## AgMoNbO₆ (Cm)
r²SCAN results
calculated energy band gap: 1.31 eV

## Lu₂O₂S (P3̄m1)
rev-vdW-DF2 results
calculated energy band gap: 3.02 eV
experimental value: band gap 4.48 eV (powder, diffuse reflectance)

## O₃Sn₂ (P2₁/c)
r²SCAN results
calculated energy band gap: 2.11 eV

## La2Hf3O9 (Pmc21)
HSE06 results
calculated energy band gap: 5.85 eV